Within PBE+D3(BJ), a sheet of Sb2Se2Te in R-3m (1 layer) is found to have a cleavage energy of 0.4 J/m2.
A two-dimensional structure of epsilon-molybdenum(VI) oxide (2-layer) was studied in r2SCAN meta-GGA, where its calculated smallest direct gap equals 2.906 eV. Experimentally, MoO3 (orthorhombic alpha-MoO3, Pnma) has a smallest direct gap of 3.2 eV (nanostructure, diffuse reflectance spectroscopy).
A neutral Ni vacancy (next to 4 Ni, 4 Pd and 4 Pt) in FePtPd2Ni4 in P4mm (32-atom cell, from the pure elements) was studied in r2SCAN meta-GGA, where its defect formation energy equals 1.2 eV.
CoNi4Al5(110) in P4/mmm (thickness t = 4.0 Å) was studied in DFT (PBEsol), where its surface energy equals 2.0 J/m2.
Neutral interstitial Br (Br_{i}) in ordered LiCl0.75Br0.25 in C2/m (+3% equibiaxial strain in (001) ∥ cubic {311}, supercell size: 32 atoms, pure elemental reservoirs) was studied in PET-OMat-S (machine-learned potential), where its defect formation energy equals 2.2 eV.
Within HSE06 hybrid DFT, a neutral Ga monovacancy (VGa) (site 1 of 2) in ordered Ga0.5Al0.5N in P3m1 (simulation box of 32 atoms) is found to have a calculated gap between filled and empty levels of 1.111 eV, a net spin moment of the cell of 3 μB and a largest spin moment on one atom of 0.552 μB.
Within DFT (PBEsol), Ti2SnSiO8 in I-4m2 is found to have a density of 4.758 g/cm³, a mean distance to the nearest neighbour of 1.813 Å, a lattice constant a of 6.372 Å, a lattice constant c of 6.368 Å and a mean distance from Ti to its 4 nearest neighbours of 1.972 Å.
CrCo3O8 in R-3m was studied in PBE+D3(BJ), where its volume equals 10 Å³/atom.